DFT results

LiYS2 (space group #141) / AM05 / cell volume per atom 20 A^3/atom
Hf2WNi (space group #123) / SevenNet-l3i5 (machine-learned potential) / enthalpy of formation -0.3 eV atom⁻¹
Ti (space group P6/mmm), +1.5% uniaxial strain along [0001], other dimensions held / GFN1-xTB (tight binding) (remark: without LO-TO splitting) / highest Γ-point phonon frequency 279 cm^-1
YSc2AlN4 (space group Pmmm) / HSEsol / calculated smallest direct gap 1.260 eV
NaRhS2 (space group P-3m1) / DFT (PBEsol) / calculated band-gap energy 0.8 eV
wurtzite aluminum arsenide / GFN1-xTB (tight binding) / cell volume per atom 22 A^3/atom; vs lab value: AlAs (F-43m): volume = 22.67 Å³/atom (diffraction)
Ba2Mg3Al (space group #166) / DFT (r2SCAN) / min. optical phonon freq. at Γ (imag. as negative) 82.36 cm^-1
2H-molybdenum ditelluride, [1-100], [0001] shear strain component = +4.5% / r²SCAN+rVV10 / strain energy 2.799 meV atom⁻¹ / shear stress 0.711 GPa